Computed values

Te4S [C2], temperature: 300; r2SCAN+rVV10; r2SCAN-BTE phonon thermal conductivity at 300 K, maximised over all directions 1.15 W/m·K; lattice contribution to the thermal conductivity at 300 K (directional average, single isotope per element, r2SCAN + BTE) 0.82 W/m·K; four-phonon scattering rate of heat-carrying phonons normalized to their total rate at 300 K (Boltzmann equation, r2SCAN functional) 8.9 %; κ-weighted median phonon MFP (r2SCAN, BTE, 300 K) 16.9 nm; κph,a (300 K, r2SCAN BTE) 0.96 W/m·K; lattice contribution to the thermal conductivity along b at 300 K (Boltzmann transport, r2SCAN meta-GGA) 0.68 W/m·K
BiScS3 [R3m], temperature: 300; r2SCAN+rVV10; r2SCAN-BTE phonon thermal conductivity at 300 K, maximised over all directions 5.37 W/m·K; lattice contribution to the thermal conductivity at 300 K (directional average, single isotope per element, r2SCAN + BTE) 4.15 W/m·K; four-phonon scattering rate of heat-carrying phonons normalized to their total rate at 300 K (Boltzmann equation, r2SCAN functional) 6.1 %; κ-weighted median phonon MFP (r2SCAN, BTE, 300 K) 33.6 nm; κph,a (300 K, r2SCAN BTE) 5.37 W/m·K; lattice contribution to the thermal conductivity along b at 300 K (Boltzmann transport, r2SCAN meta-GGA) 5.37 W/m·K
ordered Ba2.5Sr0.5TeO6 [I41/a], temperature: 300; r2SCAN+rVV10; r2SCAN-BTE phonon thermal conductivity at 300 K, maximised over all directions 0.76 W/m·K; lattice contribution to the thermal conductivity at 300 K (directional average, single isotope per element, r2SCAN + BTE) 0.71 W/m·K; four-phonon scattering rate of heat-carrying phonons normalized to their total rate at 300 K (Boltzmann equation, r2SCAN functional) 15.6 %; κ-weighted median phonon MFP (r2SCAN, BTE, 300 K) 9.6 nm; κph,a (300 K, r2SCAN BTE) 0.76 W/m·K; lattice contribution to the thermal conductivity along b at 300 K (Boltzmann transport, r2SCAN meta-GGA) 0.76 W/m·K
ZnAs [Pbca], temperature: 300; DFT (r2SCAN); r2SCAN-BTE phonon thermal conductivity at 300 K, maximised over all directions 3.62 W/m·K; lattice contribution to the thermal conductivity at 300 K (directional average, single isotope per element, r2SCAN + BTE) 3.38 W/m·K; four-phonon scattering rate of heat-carrying phonons normalized to their total rate at 300 K (Boltzmann equation, r2SCAN functional) 8.4 %; κ-weighted median phonon MFP (r2SCAN, BTE, 300 K) 93.7 nm; κph,a (300 K, r2SCAN BTE) 2.88 W/m·K; lattice contribution to the thermal conductivity along b at 300 K (Boltzmann transport, r2SCAN meta-GGA) 3.62 W/m·K; vs lab value: thermal conductivity = 2 W/(m K) (295 K, total conductivity measured at 2-400 K)
ZnAg2GeTe4 [Pc]; r2SCAN+rVV10; r2SCAN-BTE phonon thermal conductivity at 300 K, maximised over all directions 1.05 W/m·K
Mg2CaN2 [P-3m1], temperature: 300; DFT (r2SCAN); r2SCAN-BTE phonon thermal conductivity at 300 K, maximised over all directions 16.72 W/m·K; lattice contribution to the thermal conductivity at 300 K (directional average, single isotope per element, r2SCAN + BTE) 16.01 W/m·K; four-phonon scattering rate of heat-carrying phonons normalized to their total rate at 300 K (Boltzmann equation, r2SCAN functional) 6.3 %; κ-weighted median phonon MFP (r2SCAN, BTE, 300 K) 26.7 nm; κph,a (300 K, r2SCAN BTE) 16.72 W/m·K; lattice contribution to the thermal conductivity along b at 300 K (Boltzmann transport, r2SCAN meta-GGA) 16.72 W/m·K
alpha-Si3N4, temperature: 300; DFT (r2SCAN); r2SCAN-BTE phonon thermal conductivity at 300 K, maximised over all directions 179.09 W/m·K; lattice contribution to the thermal conductivity at 300 K (directional average, single isotope per element, r2SCAN + BTE) 151.90 W/m·K; four-phonon scattering rate of heat-carrying phonons normalized to their total rate at 300 K (Boltzmann equation, r2SCAN functional) 1.3 %; κ-weighted median phonon MFP (r2SCAN, BTE, 300 K) 626.8 nm; κph,a (300 K, r2SCAN BTE) 132.75 W/m·K; lattice contribution to the thermal conductivity along b at 300 K (Boltzmann transport, r2SCAN meta-GGA) 132.75 W/m·K; vs lab value: thermal conductivity = 59 W/(m K) (300 K)
luzonite-type In0.25Ga0.75N, temperature: 300; DFT (r2SCAN); r2SCAN-BTE phonon thermal conductivity at 300 K, maximised over all directions 93.72 W/m·K; lattice contribution to the thermal conductivity at 300 K (directional average, single isotope per element, r2SCAN + BTE) 105.93 W/m·K; four-phonon scattering rate of heat-carrying phonons normalized to their total rate at 300 K (Boltzmann equation, r2SCAN functional) 5.0 %; κ-weighted median phonon MFP (r2SCAN, BTE, 300 K) 237.1 nm; κph,a (300 K, r2SCAN BTE) 93.72 W/m·K; lattice contribution to the thermal conductivity along b at 300 K (Boltzmann transport, r2SCAN meta-GGA) 93.72 W/m·K; vs lab value: In0.25Ga0.75N (alloy, P63mc): thermal conductivity = 2.8 W/(m K) (film, 608 nm, 295 K, time-domain thermoreflectance)
Ga7InSe11 [P1], temperature: 300; r2SCAN+rVV10; r2SCAN-BTE phonon thermal conductivity at 300 K, maximised over all directions 1.30 W/m·K; lattice contribution to the thermal conductivity at 300 K (directional average, single isotope per element, r2SCAN + BTE) 1.17 W/m·K; four-phonon scattering rate of heat-carrying phonons normalized to their total rate at 300 K (Boltzmann equation, r2SCAN functional) 15.0 %; κ-weighted median phonon MFP (r2SCAN, BTE, 300 K) 55.1 nm; κph,a (300 K, r2SCAN BTE) 1.25 W/m·K; lattice contribution to the thermal conductivity along b at 300 K (Boltzmann transport, r2SCAN meta-GGA) 1.06 W/m·K
cubic perovskite SrSiO3; DFT (r2SCAN); r2SCAN-BTE phonon thermal conductivity at 300 K, maximised over all directions 17.06 W/m·K
ordered Sn0.5Ge0.5O2 [Cmmm], temperature: 300; r2SCAN+rVV10; r2SCAN-BTE phonon thermal conductivity at 300 K, maximised over all directions 39.33 W/m·K; lattice contribution to the thermal conductivity at 300 K (directional average, single isotope per element, r2SCAN + BTE) 35.48 W/m·K; four-phonon scattering rate of heat-carrying phonons normalized to their total rate at 300 K (Boltzmann equation, r2SCAN functional) 4.0 %; κ-weighted median phonon MFP (r2SCAN, BTE, 300 K) 64.9 nm; κph,a (300 K, r2SCAN BTE) 36.14 W/m·K; lattice contribution to the thermal conductivity along b at 300 K (Boltzmann transport, r2SCAN meta-GGA) 26.74 W/m·K
Al2Si4O10(O2) [P-1]; r2SCAN+rVV10; r2SCAN-BTE phonon thermal conductivity at 300 K, maximised over all directions 30.81 W/m·K
stannite Cu2CdGeSe4 [I-42m]; DFT (r2SCAN); r2SCAN-BTE phonon thermal conductivity at 300 K, maximised over all directions 4.31 W/m·K
Zr4O5N2 [I4cm]; DFT (r2SCAN); r2SCAN-BTE phonon thermal conductivity at 300 K, maximised over all directions 6.96 W/m·K
MgSiO3 post-perovskite [Cmcm]; DFT (r2SCAN); r2SCAN-BTE phonon thermal conductivity at 300 K, maximised over all directions 25.45 W/m·K
Cd2AsI [I-42d], temperature: 300; r2SCAN+rVV10; r2SCAN-BTE phonon thermal conductivity at 300 K, maximised over all directions 0.72 W/m·K; lattice contribution to the thermal conductivity at 300 K (directional average, single isotope per element, r2SCAN + BTE) 0.69 W/m·K; four-phonon scattering rate of heat-carrying phonons normalized to their total rate at 300 K (Boltzmann equation, r2SCAN functional) 40.7 %; κ-weighted median phonon MFP (r2SCAN, BTE, 300 K) 17.7 nm; κph,a (300 K, r2SCAN BTE) 0.67 W/m·K; lattice contribution to the thermal conductivity along b at 300 K (Boltzmann transport, r2SCAN meta-GGA) 0.67 W/m·K
Rh2Al4O9 [P-3c1], temperature: 300; DFT (r2SCAN); r2SCAN-BTE phonon thermal conductivity at 300 K, maximised over all directions 25.71 W/m·K; lattice contribution to the thermal conductivity at 300 K (directional average, single isotope per element, r2SCAN + BTE) 25.49 W/m·K; four-phonon scattering rate of heat-carrying phonons normalized to their total rate at 300 K (Boltzmann equation, r2SCAN functional) 1.7 %; κ-weighted median phonon MFP (r2SCAN, BTE, 300 K) 128.3 nm; κph,a (300 K, r2SCAN BTE) 25.71 W/m·K; lattice contribution to the thermal conductivity along b at 300 K (Boltzmann transport, r2SCAN meta-GGA) 25.71 W/m·K
AlAuSi2As4 [I-4], temperature: 300; DFT (r2SCAN); r2SCAN-BTE phonon thermal conductivity at 300 K, maximised over all directions 5.91 W/m·K; lattice contribution to the thermal conductivity at 300 K (directional average, single isotope per element, r2SCAN + BTE) 5.50 W/m·K; four-phonon scattering rate of heat-carrying phonons normalized to their total rate at 300 K (Boltzmann equation, r2SCAN functional) 16.1 %; κ-weighted median phonon MFP (r2SCAN, BTE, 300 K) 33.9 nm; κph,a (300 K, r2SCAN BTE) 5.91 W/m·K; lattice contribution to the thermal conductivity along b at 300 K (Boltzmann transport, r2SCAN meta-GGA) 5.91 W/m·K
ordered Sn0.5Ge0.5Te [R3m], temperature: 300; r2SCAN+rVV10; r2SCAN-BTE phonon thermal conductivity at 300 K, maximised over all directions 4.60 W/m·K; lattice contribution to the thermal conductivity at 300 K (directional average, single isotope per element, r2SCAN + BTE) 3.32 W/m·K; four-phonon scattering rate of heat-carrying phonons normalized to their total rate at 300 K (Boltzmann equation, r2SCAN functional) 9.1 %; κ-weighted median phonon MFP (r2SCAN, BTE, 300 K) 33.5 nm; κph,a (300 K, r2SCAN BTE) 4.60 W/m·K; lattice contribution to the thermal conductivity along b at 300 K (Boltzmann transport, r2SCAN meta-GGA) 4.60 W/m·K
Cu2SiTe3 [Cc], temperature: 300; DFT (r2SCAN); r2SCAN-BTE phonon thermal conductivity at 300 K, maximised over all directions 6.70 W/m·K; lattice contribution to the thermal conductivity at 300 K (directional average, single isotope per element, r2SCAN + BTE) 6.47 W/m·K; four-phonon scattering rate of heat-carrying phonons normalized to their total rate at 300 K (Boltzmann equation, r2SCAN functional) 11.8 %; κ-weighted median phonon MFP (r2SCAN, BTE, 300 K) 126.9 nm; κph,a (300 K, r2SCAN BTE) 6.66 W/m·K; lattice contribution to the thermal conductivity along b at 300 K (Boltzmann transport, r2SCAN meta-GGA) 6.25 W/m·K
AgCsSiTe3 [P213], temperature: 300; r2SCAN+rVV10; r2SCAN-BTE phonon thermal conductivity at 300 K, maximised over all directions 0.20 W/m·K; lattice contribution to the thermal conductivity at 300 K (directional average, single isotope per element, r2SCAN + BTE) 0.20 W/m·K; four-phonon scattering rate of heat-carrying phonons normalized to their total rate at 300 K (Boltzmann equation, r2SCAN functional) 13.8 %; κ-weighted median phonon MFP (r2SCAN, BTE, 300 K) 13.2 nm; κph,a (300 K, r2SCAN BTE) 0.20 W/m·K; lattice contribution to the thermal conductivity along b at 300 K (Boltzmann transport, r2SCAN meta-GGA) 0.20 W/m·K
CuCo4Nb3Ti2Ge4Si [I-4m2], temperature: 300; DFT (r2SCAN); r2SCAN-BTE phonon thermal conductivity at 300 K, maximised over all directions 21.46 W/m·K; lattice contribution to the thermal conductivity at 300 K (directional average, single isotope per element, r2SCAN + BTE) 19.34 W/m·K; four-phonon scattering rate of heat-carrying phonons normalized to their total rate at 300 K (Boltzmann equation, r2SCAN functional) 3.1 %; κ-weighted median phonon MFP (r2SCAN, BTE, 300 K) 56.9 nm; κph,a (300 K, r2SCAN BTE) 21.46 W/m·K; lattice contribution to the thermal conductivity along b at 300 K (Boltzmann transport, r2SCAN meta-GGA) 21.46 W/m·K
zinc-blende AlN, temperature: 300, grain: 2; DFT (r2SCAN); r2SCAN-BTE phonon thermal conductivity at 300 K, maximised over all directions 312.70 W/m·K; lattice contribution to the thermal conductivity at 300 K (directional average, single isotope per element, r2SCAN + BTE) 313.04 W/m·K; four-phonon scattering rate of heat-carrying phonons normalized to their total rate at 300 K (Boltzmann equation, r2SCAN functional) 2.0 %; κ-weighted median phonon MFP (r2SCAN, BTE, 300 K) 170.3 nm; κph,a (300 K, r2SCAN BTE) 312.70 W/m·K; lattice contribution to the thermal conductivity along b at 300 K (Boltzmann transport, r2SCAN meta-GGA) 312.70 W/m·K; vs lab value: AlN (hexagonal, P63mc): thermal conductivity = 285 W/(m K)
Ba2Ge2Te5 [Pna21]; r2SCAN+rVV10; r2SCAN-BTE phonon thermal conductivity at 300 K, maximised over all directions 0.90 W/m·K
Be15PbO16 [P3], temperature: 300; DFT (r2SCAN); r2SCAN-BTE phonon thermal conductivity at 300 K, maximised over all directions 15.53 W/m·K; lattice contribution to the thermal conductivity at 300 K (directional average, single isotope per element, r2SCAN + BTE) 12.12 W/m·K; four-phonon scattering rate of heat-carrying phonons normalized to their total rate at 300 K (Boltzmann equation, r2SCAN functional) 6.5 %; κ-weighted median phonon MFP (r2SCAN, BTE, 300 K) 15.5 nm; κph,a (300 K, r2SCAN BTE) 15.53 W/m·K; lattice contribution to the thermal conductivity along b at 300 K (Boltzmann transport, r2SCAN meta-GGA) 15.53 W/m·K
Be3ZnTe4 [P-43m]; DFT (r2SCAN); r2SCAN-BTE phonon thermal conductivity at 300 K, maximised over all directions 24.18 W/m·K
HfSe2S [P21/m], temperature: 300; r2SCAN+rVV10; r2SCAN-BTE phonon thermal conductivity at 300 K, maximised over all directions 3.76 W/m·K; lattice contribution to the thermal conductivity at 300 K (directional average, single isotope per element, r2SCAN + BTE) 2.13 W/m·K; four-phonon scattering rate of heat-carrying phonons normalized to their total rate at 300 K (Boltzmann equation, r2SCAN functional) 21.0 %; κ-weighted median phonon MFP (r2SCAN, BTE, 300 K) 6.0 nm
MgS [F-43m], temperature: 300; DFT (r2SCAN); r2SCAN-BTE phonon thermal conductivity at 300 K, maximised over all directions 43.33 W/m·K; lattice contribution to the thermal conductivity at 300 K (directional average, single isotope per element, r2SCAN + BTE) 46.00 W/m·K; four-phonon scattering rate of heat-carrying phonons normalized to their total rate at 300 K (Boltzmann equation, r2SCAN functional) 11.7 %; κ-weighted median phonon MFP (r2SCAN, BTE, 300 K) 65.5 nm; κph,a (300 K, r2SCAN BTE) 43.33 W/m·K; lattice contribution to the thermal conductivity along b at 300 K (Boltzmann transport, r2SCAN meta-GGA) 43.33 W/m·K
Li2W4O8I3Br7 [P-1], temperature: 300; r2SCAN+rVV10; r2SCAN-BTE phonon thermal conductivity at 300 K, maximised over all directions 3.95 W/m·K; lattice contribution to the thermal conductivity at 300 K (directional average, single isotope per element, r2SCAN + BTE) 2.23 W/m·K; four-phonon scattering rate of heat-carrying phonons normalized to their total rate at 300 K (Boltzmann equation, r2SCAN functional) 19.0 %; κ-weighted median phonon MFP (r2SCAN, BTE, 300 K) 5.6 nm
CaAs2O6 [C2/c]; DFT (r2SCAN); r2SCAN-BTE phonon thermal conductivity at 300 K, maximised over all directions 3.55 W/m·K
Sc3Cu2AgSe6 [C2/m]; DFT (r2SCAN); r2SCAN-BTE phonon thermal conductivity at 300 K, maximised over all directions 1.08 W/m·K
InBiSe3 [R3m]; r2SCAN+rVV10; r2SCAN-BTE phonon thermal conductivity at 300 K, maximised over all directions 1.22 W/m·K